[r2SCAN meta-GGA] Mn₂O₃ (R3̄): formation enthalpy = -2.07 eV/atom; vs measured: Mn2O3 (cubic, Ia-3): formation enthalpy -958 kJ/mol (298 K)
[r2SCAN+rVV10] AsCu₄Li (Cmcm): formation enthalpy = -0.18 eV/atom
[r2SCAN meta-GGA] NbO₄Tl (P2/c): formation enthalpy = -2.04 eV/atom
[r2SCAN meta-GGA] stannite CuGaS₄Zn₂: formation enthalpy = -0.84 eV/atom
[r2SCAN+rVV10] Br₆Cu₂RbRh (P3̄1m): formation enthalpy = -0.68 eV/atom
[DFT-LDA] Tc₂Ti₂Zr (I4/mmm): formation enthalpy = -0.38 eV/atom
[r2SCAN+rVV10] CdI2-type HfTe₂: formation enthalpy = -0.98 eV/atom
[r2SCAN meta-GGA] HfOs₂Ta (Fm3̄m): formation enthalpy = -0.50 eV/atom
[r2SCAN meta-GGA] Ga₂GeO₅ (C2/m): formation enthalpy = -1.95 eV/atom
[DFT (PBEsol)] RaSr2Ca (P4/mmm): formation enthalpy = 0.04 eV/atom
[r2SCAN meta-GGA] Ca₂GeIn₂Sr (Cmcm): formation enthalpy = -0.61 eV/atom
[r2SCAN meta-GGA] K2NiF4-type Rb2ZnF4 (I4/mmm): formation enthalpy = -2.86 eV/atom
[r2SCAN+U] CaF₆Ni (R3̄): formation enthalpy = -2.58 eV/atom
[r2SCAN+rVV10] CsO₃P (P2₁/c): formation enthalpy = -2.50 eV/atom; vs measured: formation enthalpy -1241 kJ/mol (298.15 K, National Bureau of Standards evaluation)
[r2SCAN meta-GGA] CsBeAs (Imma): formation enthalpy = -0.56 eV/atom
[r2SCAN+U] CoNi₃O₆ (R3): formation enthalpy = -1.00 eV/atom
[r2SCAN meta-GGA] LaNaSe₄Sn₂ (Fmm2): formation enthalpy = -1.22 eV/atom
[HSE06 hybrid DFT] CIn₂O₅ (Pnma): formation enthalpy = -1.48 eV/atom
[r2SCAN+rVV10] CsTe₂Tl₃ (P3m1): formation enthalpy = -0.53 eV/atom
[r2SCAN meta-GGA] GaLuS₂ (R3m): formation enthalpy = -1.46 eV/atom
[r2SCAN+rVV10] Cl₂IIn₃ (Cmcm): formation enthalpy = -0.83 eV/atom
[r2SCAN+D4] Cl₂O₃TeZn₂ (P2₁/c): formation enthalpy = -1.40 eV/atom
[DFT (PBE)] BeLa₂N₂ (I4/mmm): formation enthalpy = -1.05 eV/atom
[r2SCAN meta-GGA] NaNbO₃ (Pnma): formation enthalpy = -2.73 eV/atom; vs measured: NaNbO3 (rhombic, Pbcm): formation enthalpy -1325 kJ/mol (298 K)
[r2SCAN meta-GGA] Al₄CO₃S (Cmc2₁): formation enthalpy = -2.14 eV/atom
[r2SCAN meta-GGA] Tc6CoGe (P-6m2): formation enthalpy = 0.01 eV/atom
[r2SCAN meta-GGA] MgZn₁₂ (P6/mmm): formation enthalpy = 0.01 eV/atom
[r2SCAN meta-GGA] Ge₃Sc₂Y₃ (P6₃/mcm): formation enthalpy = -0.92 eV/atom
[HSE06 hybrid DFT] Ba(N3)2 (P21/m): formation enthalpy = -0.10 eV/atom; vs measured: formation enthalpy -22.3 kJ/mol (298.15 K)
[r2SCAN meta-GGA] SrHfP2 (R-3m): formation enthalpy = -1.42 eV/atom
[r2SCAN meta-GGA] NaTl₂Tm (P4/mmm): formation enthalpy = -0.32 eV/atom
[r2SCAN meta-GGA] LiP₂ (C2/m): formation enthalpy = -0.40 eV/atom